Computed values

Q: What does MS-B86bl give for As9 S4 Se2 (P-1) (remark: doubtful: it includes the strain energy of another functional's geometry)?
A: The formation energy per atom is 0.08 eV per atom.

Q: What does GGA-PBEsol give for Ca2MgAsSb (Cmc21)?
A: The formation energy per atom is -0.99 eV per atom.

Q: What does AM05 give for Ag3 Au8 Sr1 (Cm) (remark: doubtful: it includes the strain energy of another functional's geometry)?
A: The formation energy per atom is -0.15 eV per atom.

Q: What does HSE give for Cd6SSe4Te (C2)?
A: The formation energy per atom is -0.73 eV per atom.

Task: estimate the GGA-PBEsol result for Co1 Mg1 Ru1 Si1 (F-43m).
Answer: formation energy per atom -0.35 eV per atom

Experiment gives Ta5Si (phase not stated) a formation enthalpy of -135 kJ/mol, or -0.234 eV/atom (298 K).
Q: What does PET-OMat-S (machine-learned potential) give for Ta5Si (Cmmm)?
A: The formation energy per atom is -0.14 eV per atom.

Task: estimate the r2SCAN+D3(BJ) result for Hf1 Se4 Te2 Ti2 (C2/c).
Answer: formation energy per atom -1.20 eV per atom

Task: estimate the MACE-MPA-0 (machine-learned potential) result for Mn1 Pt1 S2 Se2 (P2/m) (remark: not the ground state; doubtful: it includes the strain energy of another functional's geometry).
Answer: formation energy per atom -0.41 eV per atom

Q: What does r2SCAN+SOC give for Au5 Ca1 Ga2 (Immm) (remark: doubtful: it includes the strain energy of another functional's geometry)?
A: The formation energy per atom is -0.40 eV per atom.

Q: What does r²SCAN give for In1 Mn1 Ti2 (P4/mmm)?
A: The formation energy per atom is -0.21 eV per atom.

Q: What does r²SCAN give for As6 La1 Y5 (C2/m)?
A: The formation energy per atom is -1.83 eV per atom.

Task: estimate the HSE result for Al1 As1 B2 P2 (I-4m2) (remark: doubtful: it includes the strain energy of another functional's geometry).
Answer: formation energy per atom -0.26 eV per atom

Task: estimate the PET-OMat-S (machine-learned potential) result for Cd3 Se3 Te2 Zn2 (Cm).
Answer: formation energy per atom -0.56 eV per atom

Task: estimate the r2SCAN+D3(BJ) result for S1 Se1 Zr1 (Cm).
Answer: formation energy per atom -1.72 eV per atom

Q: What does r²SCAN give for Al2 Ga3 N2 P3 (Cm)?
A: The formation energy per atom is -0.59 eV per atom.

Task: estimate the MS2 result for Ag1 Al1 Hg2 Te4 (I-42m) (remark: doubtful: it includes the strain energy of another functional's geometry).
Answer: formation energy per atom -0.27 eV per atom

Q: What does LDA give for Ag1 F5 Mg1 Zn1 (Cmc2<sub>1</sub>)?
A: The formation energy per atom is -2.62 eV per atom.

Task: estimate the MACE-MPA-0 (machine-learned potential) result for Ba2 Bi1 Nb1 O6 (C2/m).
Answer: formation energy per atom -2.59 eV per atom

Task: estimate the HSE result for Al1 Ca1 Ga3 (I4mm) (remark: doubtful: it includes the strain energy of another functional's geometry).
Answer: formation energy per atom -0.34 eV per atom

Q: What does GGA-PBEsol give for Co6 Ni1 Ti5 (Immm)?
A: The formation energy per atom is -0.40 eV per atom.

Measurements on Hf1 O4 Ti1 (orthorhombic alpha-PbO2 type, disordered, Pbcn) find a formation enthalpy of -2034 kJ/mol (powder, 298 K, oxide-melt solution calorimetry with tabulated oxide enthalpies).
Q: What does GGA-PBEsol give for Hf1 O4 Ti1 (I4<sub>1</sub>md)?
A: The formation energy per atom is -3.29 eV per atom.

Q: What does r²SCAN give for Ga1 Sc1 Y1 (P4/nmm)?
A: The formation energy per atom is -0.55 eV per atom.

Task: estimate the SevenNet-0 (machine-learned potential) result for In4 Lu1 O2 Sc4 Y3 (Amm2).
Answer: formation energy per atom -1.22 eV per atom

Task: estimate the r2SCAN+rVV10 result for As1 Mn1 Mo1 (F-43m) (remark: doubtful: it includes the strain energy of another functional's geometry).
Answer: formation energy per atom -0.14 eV per atom

Q: What does r2SCAN+rVV10 give for Cu9 Ni1 Pt2 (P-3m1)?
A: The formation energy per atom is -0.08 eV per atom.

Q: What does LDA give for Ge1 Te2 (I-42d) (remark: doubtful: it includes the strain energy of another functional's geometry)?
A: The formation energy per atom is 0.07 eV per atom.

Task: estimate the PET-OMat-S (machine-learned potential) result for Ba2 In4 Sn1 Zn3 (P-4m2).
Answer: formation energy per atom -0.34 eV per atom

Task: estimate the SevenNet-0 (machine-learned potential) result for Mo1 Ni2 Ru2 (I4mm).
Answer: formation energy per atom 0.00 eV per atom

Q: What does PET-OMAD-S+D3(BJ) (machine-learned potential) give for K1 S2 Sc1 (R-3m)?
A: The formation energy per atom is -1.97 eV per atom.

Task: estimate the r²SCAN result for Ag1 Ga2 Sc8 (C2/m).
Answer: formation energy per atom -0.29 eV per atom

Q: What does HSE give for Ga2 Ni4 Sr1 Y2 (C2/m) (remark: doubtful: it includes the strain energy of another functional's geometry)?
A: The formation energy per atom is -0.48 eV per atom.

Q: What does r2SCAN+SOC give for Fr2 H2 Pt1 (I4/mmm) (remark: doubtful: it includes the strain energy of another functional's geometry)?
A: The formation energy per atom is -0.32 eV per atom.